1. ordered Cd0.5Zn0.5Te0.75Se0.25 [C2], V_Te: the study of a defect in DD-RSH-CAM (with r2SCAN+rVV10's lattice and size correction) DD-RSH-CAM depth of the deepest anion vacancy defect level, measured from the nearer of the VBM and CBM 1.07 eV, DD-RSH-CAM donor transition level below the conduction band minimum 1.13 eV
2. Ag1 Na1 Te1 [F-43m], spin polarization neglected: r2SCAN+rVV10 mass per unit volume 5.37 g/cm3, cohesive energy of the solid 2.82 eV per atom
3. Cu7Ag [P4/mmm], neutral Cu vacancy: r2SCAN meta-GGA net magnetic moment of the vacancy supercell relative to the pristine supercell 0.00 Bohr magnetons
4. Mg3ZnS4 [Pmn21], neutral S vacancy: r2SCAN meta-GGA net magnetic moment of the vacancy supercell relative to the pristine supercell 0.00 Bohr magnetons
5. beta-CsBiS2, (101) surface: r2SCAN+rVV10 γ_surf 0.33 J m⁻²
6. stannite-type Cu2FeSnSe4: HSE06 hybrid DFT computed minimum direct band gap 1.03 eV [measured: Cu2FeSnSe4 (I-42m): band gap = 1.1 eV (film, optical transmission)]
7. ordered MgSe0.5S0.5 [P-4m2], (112) surface: r2SCAN meta-GGA γ_surf 0.60 J m⁻²
8. Ir3 Y5 [P4/ncc], (221) surface: r2SCAN meta-GGA γ_surf 1.24 J m⁻²
9. O9 Sc4 V2 [P-3c1]: r2SCAN+U mass per unit volume 4.21 g/cm3, formation energy with respect to competing phases 48 meV/atom
10. Ba1 Nb2 O6 [Pmma], (100) surface: r2SCAN+rVV10 (remark: from the mean of two faces 1.3 eV apart; about 0.9 eV more on a face of like energy; the crystal distorts in a learned potential) electron affinity (semilocal DFT) 3.65 eV, semi-local DFT ionization potential (IP) 6.01 eV
11. columbite-type ZrTi2O6: r2SCAN meta-GGA hole self-trapping energy 0.571 eV, hole polaron level above the VBM 1.62 eV
12. Cr1 Nb1 Se5 [P21/m], scheme: MBD-FI, parts: layers: HSE06 without dispersion (on r2SCAN+rVV10's structures) exfoliation energy E_exf at the HSE06 level with no vdW term 1.3 meV/Å²
13. ordered Mg0.5Hg0.25Cd0.25Te [I-42m]: r2SCAN+rVV10 magnetic moment 0.00 μB/atom
14. Bi24 Cu1 Sb7 Te48 [Cm]: r2SCAN+rVV10 E_form -0.17 eV per atom
15. ordered Mg0.25Cd0.75O [P-43m]: HSE06 hybrid DFT computed minimum direct band gap 1.84 eV
16. Au2 Dy5 Sb1 [I4/mcm]: r2SCAN meta-GGA average volume per atom 26.1 Å³ per atom
17. Al1 As16 Sn8 Zn7 [I-4]: HSEsol magnetic moment 0.00 μB/atom
18. Cd4 Mg3 Zr1 [P4/mmm]: r2SCAN+rVV10 average volume per atom 20.6 Å³ per atom
19. Li24NiNb7O28 [P1]: r2SCAN meta-GGA average volume per atom 9.8 Å³ per atom
20. N1 Nb1 Ta1 [P4/nmm], (001) surface, slab: large: the study of adsorption in BEEF-vdW (on RPBE's structures) standard deviation of the oxygen adsorption energy over the BEEF-vdW ensemble 0.42 eV
21. Be2SnSiP4 [I-4]: r2SCAN+rVV10 average volume per atom 18.1 Å³ per atom
22. Co1 Hg8 Se12 Zn3 [P1]: r2SCAN+rVV10 bulk modulus B 58 GPa
23. Te3 Y2 [Fddd]: r2SCAN+rVV10 average volume per atom 34.6 Å³ per atom
24. AlN [F-43m]: HSE06 with spin-orbit coupling where it matters, averaged at 300 K, over all directions average hole effective mass (HSE06) 1.37 m_e